First-principles data

We ran DFT (PBE) on Zr2CrB2 (space group P4/mbm) (+2% biaxial strain in the (001) plane) (remark: not the ground state) and found that its strain perpendicular to the (001) plane is -1.214 %.
We ran PBE0@PBE on Al2GaInSe6 (space group #6) (under +1.5% shear between [001] and [010]) and found that its calculated band gap is 2.45 eV.
When ordered Ga1.5Al0.5O3 (space group #146) (ε_biax = +3% in the (0001) plane) is calculated with DFT (PBE), the hole conductivity effective mass (directional harmonic mean) is 1.691 m_0, the ΔE vs. the undeformed cell is 23.12 meV per atom and the average in-plane normal stress (+ tensile, − compressive) is 12.47 GPa.
We ran DFT (PBEsol) on ordered In0.5Ga0.5P (space group #8) (ε_biax = +0.5% in the (001) plane) and found that its a-axis length is 13.33 Å, its b lattice parameter is 4.010 Å, its unit-cell edge length c is 11.30 Å, its mass density is 4.499 g cm⁻³, its mean nearest-neighbour distance is 2.403 Å and its shortest In nearest-neighbour distance is 2.511 Å.
When MnLi2P2O8 (space group #15) is calculated with DFT (r2SCAN), the calculated gap between occupied and unoccupied bands at the sampled k-points (may overestimate the band gap, reported as 0 below 0.1 eV) is 1.50 eV.
When W3TaSe8 (space group #44) is calculated with DFT (LDA) (remark: doubtful), the near-Fermi-level density of states (DOS, window half-width ≈ 0.4 eV) is 0.255 states/eV per atom.
We ran PBE+D3(BJ) on Bi2Sb2STe5 (space group #6) (+3% uniaxial deformation along [100]) and found that its a-axis length is 7.609 Å, its b lattice parameter is 4.231 Å, its unit-cell edge length c is 10.16 Å, its mass density is 7.016 g cm⁻³, its mean nearest-neighbour distance is 2.958 Å and its shortest Bi nearest-neighbour distance is 2.775 Å.
We ran optB86b-vdW on ordered Ga0.5In0.5N (space group #123) (remark: doubtful) and found that its near-Fermi-level density of states (DOS, window half-width ≈ 0.2 eV) is 0.123 states/eV per atom.
When Mn2CaSb2 (space group #164) (pressure: 4 GPa) is calculated with DFT (r2SCAN), the maximum site-projected spin moment is 4.139 μB. As measured, Mn2CaSb2 (trigonal CaAl2Si2-type, P-3m1) at ambient pressure has an ordered moment of 2.8 μB (for Mn, neutron diffraction).
When Pb3C2Ge (space group C2221) is calculated with DFT (PBEsol), the calculated band gap is 0.00 eV.
When Sn2Si3CGe4 (space group #160) (ε_biax = -1.5% in the (0001) plane) is calculated with PET-OMAD-S (machine-learned potential), the average volume per atom is 20.9 A^3/atom.
When BaLaCrO4 (space group Cmcm) is calculated with PBE+U, the a-axis length is 5.607 Å, the b lattice parameter is 12.83 Å and the unit-cell edge length c is 5.643 Å.
When AlLa3O6 (space group #6) is calculated with DFT (PBEsol) (remark: doubtful: it relaxed to a cell whose proportions differ from the given one's by over 8%), the electron band mass is 0.97 m_0.
When ordered W0.5Mo0.5Se2 (space group #51) (ε_biax = +1% in the (001) plane, all other strains zero) is calculated with PBE+D3(BJ), the lowest Γ-point phonon frequency excluding acoustic modes (imaginary reported as negative) is 25.03 cm⁻¹.
When Ga2InAlO6 (space group #164) (ε_biax = +1% in the (0001) plane) is calculated with PBEsol+D3 (remark: doubtful), the hole conductivity effective mass (directional harmonic mean) is 1.916 m_0.
When B3NP2 (space group Imm2) (+1% biaxial strain in the (100) plane) is calculated with DFT (LDA), the hole conductivity effective mass (directional harmonic mean) is 0.296 m_0.
When CdSbSnI (space group #59) (pressure: 1.5 GPa) is calculated with PBE+D3(BJ), the longest Sn–neighbour distance in the first coordination sphere is 3.413 Å and the ΔV/V is -4.121 %.
When SnSi2Ge3 (space group #21) (ε_biax = +1% in the (001) plane) is calculated with DFT (PBEsol) (remark: doubtful: the gap is so narrow that the bands may be inverted), the electron band mass is 0.13 m_0.
When KBaI3 (space group Pnma) is calculated with PET-OMat-S+D3(BJ) (machine-learned potential), the Hill shear modulus is 4.25 GPa, the VRH Young's modulus is 11.34 GPa, the ΔE (vs. P4/mbm phase) is -82.01 meV per atom, the Poisson's ratio (Voigt–Reuss–Hill average) is 0.335, the isotropic aggregate V_P is 2.098 km/s and the transverse sound velocity v_t of the polycrystalline aggregate is 1.044 km/s.
When WRu3O8 (space group P2/m) (+3% biaxial strain in the (001) plane) is calculated with PET-MAD-S 1.6 (machine-learned potential), the average volume per atom is 10.9 A^3/atom.
When NbTi4N5 (space group #166) is calculated with DFT (PBE), the average volume per atom is 9.9 A^3/atom.
When AlIn2GaO6 (space group R3) (on the lattice of ScIn2GaO6) is calculated with DFT (PBE) (remark: without LO-TO splitting), the top zone-centre optical mode is 563 cm⁻¹.
We ran HSE06@PBE on fluorite-type BaBr2 and found that its calculated band gap is 5.58 eV.
We ran DFT (PBE) on ordered W0.5Mo0.5S3 (space group #99) and found that its ΔH_f is -0.10 eV atom⁻¹.